Simulation summary

Within r2SCAN, tetragonal YTi2N3 [I4/mmm] (+1% equibiaxial strain in (001)) is found to have a calculated E_gap of 0.00 eV.
Within PET-OMAD-S (machine-learned potential), Cs3Rb2AuSbAs [R3m] is found to have a formation enthalpy of -0.44 eV per atom.
rhombohedral NaYbO2 [R-3m] was studied in r2SCAN+rVV10, where its CBM effective mass equals 0.40 m_0.
monoclinic AuZnInSe3 [Cm] (P1 configuration, 57% heteroatomic pairs) was studied in r2SCAN (remark: doubtful: it includes the strain energy of another functional's geometry), where its formation enthalpy equals -0.53 eV per atom.
Within mTASK, cubic Kr [Im-3m] is found to have a calculated lowest direct bandgap of 12.75 eV. In experiments on Kr (solid, Fm-3m), the band gap is 11.6 eV (single crystal).
C12H16CdN2S8 [C2/m] (+0.8% biaxial strain in the (010) plane) was studied in rVV10, where its CBM effective mass equals 1.58 m_0.
Sn2Re2Se5Te3 [P3m1] (at 2 GPa) was studied in rev-vdW-DF2, where its average volume per atom equals 23.9 Å³ per atom.
trigonal Ga2AlN3 [P3m1] (+2% biaxial (0001) strain at constant perpendicular cell length) was studied in PBE0, where its calculated E_gap equals 4.26 eV. In experiments on Ga2AlN3 (alloy, P63mc), the band gap is 4.09 eV (film, photoluminescence peak).
Within PET-MAD-S 1.6 (machine-learned potential), W3MoO12 [I4mm] (-2% biaxial strain in the (110) plane) is found to have a strain energy per atom of 7.157 meV atom⁻¹ and a ⟨σ∥⟩ (tension positive) of -4.221 GPa.
monoclinic Hg4SSeTe2 [C2] was studied in PBEsol, where its average volume per atom equals 30.7 Å³ per atom.
Within r2SCAN, orthorhombic VW3O8 [Immm] (uniaxial [001] strain of -1.2%) is found to have a cell length a of 5.688 angstrom, a lattice parameter b of 6.809 angstrom, a c-axis lattice parameter of 6.774 angstrom, a density ρ of 9.247 g/cm^3, an average nearest-neighbor distance of 1.952 angstrom and a shortest W–neighbor distance in the first coordination shell of 1.961 angstrom.
Within r2SCAN, orthorhombic In2GaS [Cmcm] (-3% equibiaxial strain in (010)) (remark: doubtful) is found to have a strain energy per atom of 10.16 meV atom⁻¹.
Within BEEF-vdW, triclinic CrCu4 [P-1] (remark: not the ground state) is found to have a density of states within about 0.4 eV of the Fermi energy of 0.530 states/eV per atom and a maximum spin magnetic moment on a single atom of 3.186 μ_B.
cubic CrFe2Pd [Fm-3m] was studied in PBEsol+SOC (remark: not the ground state; doubtful), where its density of states within about 0.2 eV of the Fermi energy equals 1.981 states/eV per atom, its maximum spin magnetic moment on a single atom equals 2.199 μ_B and its maximum on-site orbital magnetic moment (absolute value) equals 0.063 μ_B.
Within r2SCAN, monoclinic Sr2MgGa3 [Cm] is found to have an average volume per atom of 25.2 Å³ per atom.
Within PBEsol, hexagonal Hf2AlO [P6_3/mmc] is found to have a compression modulus of 160 GPa.
monoclinic In2Al6AsPSb6 [Cm] (-4.5% equibiaxial strain in (001)) was studied in revTPSS, where its calculated E_gap equals 0.00 eV.
Within r2SCAN, trirutile Li2TiF6 (+2.4% equibiaxial strain in (100)) (remark: doubtful: the cell may not be fully relaxed) is found to have a longest F–neighbour distance in the first coordination sphere of 2.110 angstrom.
Within r2SCAN, monoclinic Ti3Co3NiPtAl2 [Cm] (uniaxial [010] strain of -2.4%) is found to have a net magnetic moment μ of 0.34 μB per atom.
tetragonal Hf5MoNi4 [P4/mmm] (lattice fixed to that of Hf5MoRu4) was studied in SevenNet-l3i5 (machine-learned potential), where its second-order elastic constant C44 equals 24.02 GPa, its polycrystalline Poisson's ratio ν (Hill average) equals 0.391, its aggregate compressional wave velocity VP equals 3.815 km s⁻¹, its shear sound speed (polycrystalline) equals 1.613 km s⁻¹ and its ΘD (elastic) equals 209.7 K.
CsRbLiSb [P21/m] was studied in LDA, where its calculated lowest direct bandgap equals 0.916 eV.
CdI2-type NiO2 (+1.12% [11-20]/[1-100] shear strain) was studied in r2SCAN+D3(BJ) (remark: doubtful), where its hole effective mass (harmonic mean over directions) equals 3.489 m_0.
Within r2SCAN, trigonal KMnBiCl6 [P312] (AFM, alternating (10-11) planes) is found to have an average volume per atom of 30.3 Å³ per atom.
tetragonal Be2GeSiBi4 [I-4] was studied in PET-OMat-S (machine-learned potential), where its lowest zone-centre optic mode frequency (negative when imaginary) equals 51.50 cm-1.
Within HSE06, Sn3Mg2Se2Te3 [Immm] (-0.75% biaxial strain in the (001) plane) is found to have a longest Te–neighbour distance in the first coordination sphere of 3.177 angstrom and an out-of-plane strain ε⊥ for the (001) orientation of 0.477 %.
AsF3 [Ama2] was studied in GW (G0W0@r2SCAN), where its calculated E_gap equals 9.07 eV.
Within LDA, orthorhombic Rb2Pt3S4 [Fmmm] is found to have a CBM effective mass of 0.81 m_0.
ε-Ag3Sn [Pmmn] (+1% biaxial strain in the (100) plane) was studied in PET-OMat-S (machine-learned potential), where its strain energy per atom equals 0.998 meV atom⁻¹ and its ⟨σ∥⟩ (tension positive) equals 0.800 GPa.
Within r2SCAN, WPd6Ga [P4/mmm] (-1% biaxial strain in the (100) plane) is found to have an average volume per atom of 14.7 Å³ per atom.
trigonal ordered Si0.5Ge0.5C [P3m1] (under 8 GPa pressure) was studied in MS0, where its hole effective mass (harmonic mean over directions) equals 0.563 m_0.
rhombohedral Cr3GaTiSe8 [R3m] (magnetic moments in a 120° arrangement) was studied in LDA, where its net magnetic moment μ equals 0.00 μB per atom.
Within rigid-ion Morse (force field), orthorhombic Ca2GeO4 [Ama2] (remark: without LO-TO splitting) is found to have a highest phonon wavenumber at q = 0 (without LO–TO splitting) of 865 cm-1.